At the HSEsol level, tetragonal TiCoNi2Al4 (#123) shows a density of electronic states g(E) within roughly 0.2 eV on either side of the Fermi level of 0.252 states/eV per atom. According to HSE, tetragonal WRu5Si4 (#123) has a B_0 of 306 GPa. At the GGA-PBEsol level, double perovskite Sr2AlTaO6 (#225) (-1% uniaxial deformation along [110]) shows a median energy of optical transitions of 8.978 eV, an energy difference ΔE with respect to the unstrained lattice of 1.140 meV/atom and a uniaxial tensile stress (negative in compression) of -2.950 GPa. According to r²SCAN, trigonal La2Cu2ZnCd (#164) has a calculated band-gap energy of 0.00 eV. According to r²SCAN, monoclinic CaMg3Hf4Co6 (#6) (remark: doubtful: the average over energy may be far from the value at the Fermi level itself, and can even change the other way) has a density of electronic states g(E) within roughly 0.4 eV on either side of the Fermi level of 0.696 states/eV per atom. At the r²SCAN level, orthorhombic Al2AsSb (#39) (cell parameters taken from Ga2AsSb) shows an average nearest-neighbour interatomic distance of 2.506 Å and an average of the 4 shortest interatomic distances from the Al site of 2.558 Å. According to HISS, Zr4Ir4Si3Ge (Pm) (-3% uniaxial strain along [100]) has an average volume per atom of 15.7 Å³/atom. At the PBEsol+DMFT level, CoPt3 (Pm-3m) (-1% uniaxial strain along [001]) shows a maximum PM-phase persistent d-shell moment of 1.676 μ_B, a largest instantaneous d-shell magnetic moment of 1.944 μ_B and a quasiparticle mass renormalization of 3.390. At the GGA-PBEsol level, orthorhombic Mn3Fe2Co2 (#69) (under 6 GPa pressure) shows a calculated band-gap energy of 0.00 eV. At the GW (G0W0 from r2SCAN) level, Mg2Pb2Zn3S7 (Cm) (on the lattice of Mg2Cd2Zn3S7) shows a calculated band-gap energy of 2.90 eV. At the GGA-PBEsol level, Ba2SbBr (R-3m) shows an elastic stiffness constant C13 of 16.78 GPa, an elastic stiffness constant C33 of 24.71 GPa, an elastic stiffness constant C44 of 16.17 GPa, a Hill-averaged Poisson ratio of 0.264, a longitudinal wave velocity of the polycrystalline aggregate of 2.861 km s⁻¹ and a speed of sound (shear waves, polycrystal) of 1.620 km s⁻¹. According to HSE, K2SrCd2Te4 (C2/m) has a ΔH_f of -1.10 eV atom⁻¹. According to GAM, InSc3N4 (Imm2) has a ΔH_f of -0.78 eV atom⁻¹. At the GGA-PBEsol level, tetragonal Mn2Ir4GaAl (#123) shows a ΔH_f of -0.42 eV atom⁻¹. At the PBEsol+DMFT level, tetragonal Ti4O5 (#87) (+1% uniaxial deformation along [001]) shows a maximum PM-phase persistent d-shell moment of 0.173 μ_B, a largest instantaneous d-shell magnetic moment of 1.436 μ_B and a quasiparticle mass renormalization of 1.365. According to GGA-PBEsol, orthorhombic Nb6Mo5Co (#71) has a density of electronic states g(E) within roughly 0.4 eV on either side of the Fermi level of 0.682 states/eV per atom. At the PET-OMat-S+D3(BJ) (machine-learned potential) level, orthorhombic In2GaAlN4 (#38) shows an average volume per atom of 13.2 Å³/atom. According to r2SCAN-L, rhombohedral Ga3Sn2 (#166) has a density of electronic states g(E) within roughly 0.2 eV on either side of the Fermi level of 0.441 states/eV per atom. According to HSEsol, a nanosheet of Ga2TeSe has a calculated min. direct gap of 2.060 eV. According to HSE, orthorhombic Sr2In2Se5 (#46) has a calculated band-gap energy of 0.83 eV. According to SevenNet-l3i5 (machine-learned potential), Li3VS3Te (R3m) has a lowest optical-branch frequency at the BZ center (negative for an imaginary mode) of 61.16 cm^-1. According to HSE, hexagonal MnWC2 (#194) (cell parameters taken from MnWN2) (remark: doubtful) has a spin polarization near E_F of 89.93 %. According to r2SCAN-L, BaPt4O8 (R-3m) (remark: doubtful: a missing or small moment may come from starting with too little spin, or none) has a calculated band-gap energy of 0.00 eV. According to MS-PBEl, Ga2Se2Te (I41md) (+1% biaxial strain in the (100) plane) has a calculated band-gap energy of 1.91 eV. At the HSE03 level, trigonal Co3Pd2Ge3 (#156) (cell parameters taken from Co3Pd2Ni3) shows a magnetic moment of 0.58 μB/atom. According to PET-MAD-S 1.6 (machine-learned potential), triclinic Li2ZnBr2I2 (#1) has an average volume per atom of 30.9 Å³/atom. At the GGA-PBEsol level, tetragonal Ca5Au4Mg (#123) (-2.4% uniaxial deformation along [001]) shows a calculated band-gap energy of 0.00 eV. At the PET-MAD-S 1.6 (machine-learned potential) level, InSb shows an average volume per atom of 35.0 Å³/atom. As measured, it has a volume of 34.12 Å³/atom (diffraction). According to r2SCAN+D3(BJ), monoclinic TaW3S5Se3 (#8) (-2% isotropic strain within the (100) plane) has an a of 25.86 Å, a unit-cell parameter b of 3.195 Å, a lattice parameter c of 5.533 Å, a ρ of 8.393 g/cm³, an average nearest-neighbour interatomic distance of 2.430 Å and a minimum first-shell coordination distance d_min of S of 2.393 Å. At the OFR2 level, monoclinic PTeSe3 (#11) (under 6 GPa pressure) shows an optical reflectivity at a wavelength of 589 nm of 46.77 %, an optical constant n at 589 nm of 3.236, an Im(ñ) at 589 nm of 2.524, an optical constant n at 193 nm of 0.863 and an Im(ñ) at 193 nm of 2.102. According to GGA-PBEsol, Fe4PtPd (F-43m) (spins parallel) has an a of 6.653 Å, a ρ of 11.84 g/cm³ and an average nearest-neighbour interatomic distance of 2.485 Å. At the BEEF-vdW level, orthorhombic Ca2MgCo2 (#71) shows an average volume per atom of 21.3 Å³/atom.